| Crystal | Space group | Case | Theory | Remark | Result | lab value |
|---|---|---|---|---|---|---|
| body-centered tetragonal zinc(II) oxide | - | - | DFT (PBEsol) | - | average volume per atom 12.4 Å³ per atom | ZnO (P63mc): volume 11.90 Å³/atom (293 K, diffraction) |
| platinum diphosphide | No. 15 | - | r2SCAN meta-GGA | - | average volume per atom 16.9 Å³ per atom | PtP2 (Pa-3): volume 15.40 Å³/atom (diffraction) |
| rubidium hydroxide | No. 63 | - | TPSS | doubtful: it relaxed to a cell whose proportions differ from the given one's by over 8% | computed minimum direct band gap 3.243 eV | - |
| ordered PbS0.5Se0.5 | No. 166 | -1.5% uniaxial strain along [1-100], other dimensions held | DFT (PBE) | without LO-TO splitting | highest Γ-point phonon frequency 186 cm⁻¹ | - |
| Hg4ZnTe5 | I-4m2 | +2.25% biaxial strain in the (110) plane, other dimensions held | DFT (PBE) | - | strain energy per atom 7.798 meV per atom; mean biaxial stress (tension positive) 1.544 GPa | - |
| TiNbPb2O6 | No. 25 | - | DFT (PBE) | - | N(E) within ~0.2 eV of EF 0.263 states/eV per atom | - |
| KCdCl3 | Pm-3m | - | DFT (PBE) | - | bulk elastic modulus 31 GPa | - |
| WSnO5 | No. 8 | at 5 GPa | DFT (PBEsol) | - | conduction-band effective mass 1.63 m₀ | - |
| rhombohedral potassium hexafluoroarsenate | - | +1.5% uniaxial strain along [11-20] | DFT (PBE) | - | strain energy per atom -0.035 meV per atom; axial stress under uniaxial loading (tensile positive) 0.210 GPa | - |
| rock salt zirconium mononitride | No. 225 | -1.2% biaxial strain in the (001) plane | DFT (PBEsol) | - | lowest q = 0 optical phonon frequency ν_opt (minus sign if imaginary) 487.6 cm⁻¹ | - |
| Zn2NCl | No. 156 | +3% biaxial strain in the (0001) plane, other dimensions held | HSE06 hybrid DFT | - | computed minimum direct band gap 1.163 eV | unstrained Zn2NCl (Pna21): band gap 3.21 eV |
| Sn2Ge5Te7 | C2/m | - | DFT-LDA | - | heat of formation -0.14 eV atom⁻¹ | - |